Simulation summary

The Sr_i^× defect in Sr2YRh4Sb3 in P-4m2 (30-atom supercell, referenced to the pure elements) was studied in r2SCAN+SOC (remark: doubtful: it includes the strain energy of another functional's geometry), where its energy of formation equals 3.24 eV. Within PBEsol, the (110) surface of ScCoPdAl in F-43m (4.3 Å film) is found to have a near-Fermi-level density of states (DOS, window half-width ≈ 0.2 eV) of 0.664 states/eV per atom and a largest single-site spin moment (m_max) of 0.000 μ_B. Within PET-OMAD-S (machine-learned potential), HfV5 in P2/m is found to have a volume per atom of 14.3 Å^3/atom. The (110) surface of AuZnGe in F-43m (6.4 Å film) was studied in PBEsol, where its surface formation energy equals 0.90 J/m^2. a (100)-oriented EuCuGa3 surface in I4mm (film 6.3 angstroms in thickness) was studied in r2SCAN (remark: not the ground state), where its electron spin polarization in an energy window around EF equals 34.91 % and its largest single-site spin moment (m_max) equals 6.895 μ_B. O substituting for C (site 3 of 8) in 24R-SiC in R3m (3.12% O) was studied in r2SCAN, where its unit-cell parameter a equals 3.083 angstrom, its length of lattice vector c equals 60.51 angstrom, its mean dopant-site bond length (CN = 4) equals 2.151 angstrom and its volume change per atom equals 0.449 %. Within PBEsol, the (100) facet of AgSO4 (silver(II) sulfate) in I-4 (film 11.7 angstroms in thickness) is found to have a computed band gap of 0.00 eV. The v_Hf^× defect (site 1 of 2) in ScHf4N5 in R-3m (30-atom simulation cell) was studied in PBEsol, where its near-Fermi-level density of states (DOS, window half-width ≈ 0.4 eV) equals 0.230 states/eV per atom. Zr2Al3 in Fdd2 was studied in r2SCAN+SOC, where its near-Fermi-level density of states (DOS, window half-width ≈ 0.4 eV) equals 0.529 states/eV per atom. The In_i^× defect in In7Sn2 in P-31m (27-atom simulation cell) was studied in MS-PBEl, where its near-Fermi-level density of states (DOS, window half-width ≈ 0.4 eV) equals 0.464 states/eV per atom. a (100)-oriented Rh2In2Sn surface in P4/mbm (film 10.6 angstroms in thickness) was studied in r2SCAN+SOC, where its near-Fermi-level density of states (DOS, window half-width ≈ 0.2 eV) equals 0.555 states/eV per atom. Within HSEsol, MgCu4P2 in P42/mnm is found to have a near-Fermi-level density of states (DOS, window half-width ≈ 0.4 eV) of 0.094 states/eV per atom. The S_As defect (site 2 of 2) in Ba2GeAs2 in P21/c (substituted fraction x = 1/16) was studied in BEEF-vdW (remark: doubtful: it includes the strain energy of another functional's geometry), where its substitution energy equals -0.87 eV. Within r2SCAN, the Lu_Ta defect in M-type gadolinium tantalate in C2/c (substituted fraction x = 1/4) is found to have a substitution energy of 4.08 eV. Within r2SCAN, C15 TaV2 in Fd-3m is found to have a near-Fermi-level density of states (DOS, window half-width ≈ 0.4 eV) of 1.388 states/eV per atom. Fe2CoPtB2 in Fmm2 was studied in PBEsol, where its formation energy equals -0.22 eV atom⁻¹. Hf3S5Te in P31m was studied in r2SCAN+D3(BJ), where its formation energy equals -1.73 eV atom⁻¹. Within PBEsol, TaOsSb in F-43m is found to have a volume per atom of 19.5 Å^3/atom. a (001)-oriented Ni4Au3 surface in I4/mmm (film 12.1 angstroms in thickness) was studied in r2SCAN+rVV10, where its work function φ equals 5.03 eV. Within r2SCAN, Y3ZrRh4 in P4/mmm is found to have a near-Fermi-level density of states (DOS, window half-width ≈ 0.4 eV) of 0.550 states/eV per atom. Within r2SCAN+SOC, the (010) surface of CuNiSbS3 in P212121 (11.1 Å film) (remark: doubtful: it includes the strain energy of another functional's geometry) is found to have a surface formation energy of 0.65 J/m^2. Within PBEsol, AlB2N2P in I-4m2 is found to have a volume per atom of 9.3 Å^3/atom. Within HSE06, a (10-10)-oriented Mg3NiIn3Ge2 surface in P-62m (film 18.8 angstroms in thickness) (remark: doubtful) is found to have a work function φ of 3.98 eV. Within HSE06, the Sr_Ba defect in BaRh3Ge2 in P6/mmm (substituted fraction x = 1/6) is found to have a near-Fermi-level density of states (DOS, window half-width ≈ 0.4 eV) of 0.276 states/eV per atom. Within r2SCAN, the v_Ca^× defect in BaCaSbBr in R-3m (32-atom simulation cell) is found to have a M_tot per cell of 2 μ_B and a largest single-site spin moment (m_max) of 0.313 μ_B. The Mg_Mn defect in MnAl (manganese aluminum) in Pm-3m (substituted fraction x = 1/16) was studied in r2SCAN, where its near-Fermi-level density of states (DOS, window half-width ≈ 0.4 eV) equals 0.488 states/eV per atom, its electron spin polarization in an energy window around EF equals -40.55 % and its largest single-site spin moment (m_max) equals 3.431 μ_B. Ga3AlP2As2 in Fmm2 was studied in GFN1-xTB (tight binding), where its Debye temperature ΘD from the average sound velocity equals 329.9 K. The (11-20) surface of RbEuS2 in R-3m (4.1 Å film) was studied in HSE06, where its E_vac − E_CBM equals 3.91 eV. The (110) surface of TiFeIrGa in F-43m (8.4 Å film) was studied in r2SCAN (remark: doubtful), where its magnetic moment per atom equals 0.35 Bohr magnetons per atom. Within PBEsol, cubic Laves phase YbCo2 is found to have an electron spin polarization in an energy window around EF of -59.98 % and a largest single-site spin moment (m_max) of 1.367 μ_B. Within PBEsol, half-Heusler NaCdAs is found to have a volume per atom of 23.0 Å^3/atom. Experimentally, NaCdAs (Pnma) has a volume of 22.71 Å³/atom (diffraction). The v_Hf^× defect (8-fold site) in Hf2NiSi2 in C2/m (30-atom simulation cell) was studied in PBEsol (remark: doubtful: the average over energy may be far from the value at the Fermi level itself, and can even change the other way), where its near-Fermi-level density of states (DOS, window half-width ≈ 0.4 eV) equals 0.501 states/eV per atom.